DFT results

| formula | symmetry | functional | remark | ω_max(Γ) [cm-1] | experimental value |
|---|---|---|---|---|---|
| W2Co21B6 | Fm-3m | r²SCAN | without LO-TO splitting | 593 | - |
| Rb2SiP4O13 | P-1 | r²SCAN | without LO-TO splitting | 1334 | - |
| Ba3CrS5 | No. 193 | r²SCAN+rVV10 | has imaginary modes; without LO-TO splitting | 306 | - |
| DyCrTeO6 | P-31c | r²SCAN+U | without LO-TO splitting | 746 | - |
| MnVO(PO4) | No. 2 | r²SCAN+U | without LO-TO splitting | 1038 | - |
| orthorhombic Cu2ZnSiS4 | - | r²SCAN | without LO-TO splitting | 516 | - |
| CuAu3Te2 | No. 166 | r²SCAN+rVV10 | has imaginary modes; without LO-TO splitting | 211 | - |
| BaSrFe4O8 | No. 162 | r²SCAN+U | without LO-TO splitting | 813 | - |
| C2H6KN4O4P | Fdd2 | r²SCAN+rVV10 | without LO-TO splitting | 3570 | - |
| Y2Ag3ScS6 | No. 12 | r²SCAN | has imaginary modes; without LO-TO splitting | 329 | - |
| LaCrRuO6 | No. 2 | r²SCAN+U | without LO-TO splitting | 711 | - |
| Bi2ZnO4 | C2/m | r²SCAN+rVV10 | has imaginary modes; without LO-TO splitting | 584 | - |
| K2AlF5·H2O | No. 63 | r²SCAN | without LO-TO splitting | 3620 | - |
| Zr5Ge4 | P41212 | r²SCAN | without LO-TO splitting | 278 | - |
| BaSrZnF6 | P-31c | r²SCAN | has imaginary modes; without LO-TO splitting | 420 | - |
| BaCu2CoSe4 | Ama2 | r²SCAN | without LO-TO splitting | 275 | - |
| Y3ScS6 | No. 148 | r²SCAN | without LO-TO splitting | 359 | - |
| Bi4SnS7 | No. 164 | r²SCAN+rVV10 | without LO-TO splitting | 266 | - |
| hexagonal ZrO | P-62m | r²SCAN | without LO-TO splitting | 529 | - |
| Ba(BF4)2 | R-3m | r²SCAN | without LO-TO splitting | 1122 | - |
| MnIn2Cr2S6 | C2/m | r²SCAN | without LO-TO splitting | 297 | - |
| ZnS2O6F2 | P-3 | r²SCAN+rVV10 | without LO-TO splitting | 1245 | - |
| NiNb2O6 | No. 12 | r²SCAN+U | has imaginary modes; without LO-TO splitting | 841 | NiNb2O6 (columbite, orthorhombic, Pbcn): highest zone-centre phonon 882 cm⁻¹ (powder, 300 K, micro-Raman) |
| Ca2MnSbO6 | No. 11 | r²SCAN+U | without LO-TO splitting | 759 | - |
| Zn2TeSe | R3m | r²SCAN+rVV10 | without LO-TO splitting | 214 | - |
| CoAuO2 | R-3m | r²SCAN+U | without LO-TO splitting | 682 | - |
| GaGeAsS | No. 156 | r²SCAN+rVV10 | without LO-TO splitting | 333 | - |
| Cu2CdSnTeSe3 | No. 8 | r²SCAN+rVV10 | without LO-TO splitting | 225 | - |
| SnGeVO6 | No. 102 | r²SCAN+U | without LO-TO splitting | 815 | - |
| RbAu2As | Cmcm | r²SCAN+rVV10 | has imaginary modes; without LO-TO splitting | 272 | - |
| V2P5O16 | P2/c | r²SCAN+U | has imaginary modes; without LO-TO splitting | 1199 | - |
| Cu2InO4 | No. 88 | r²SCAN | without LO-TO splitting | 660 | - |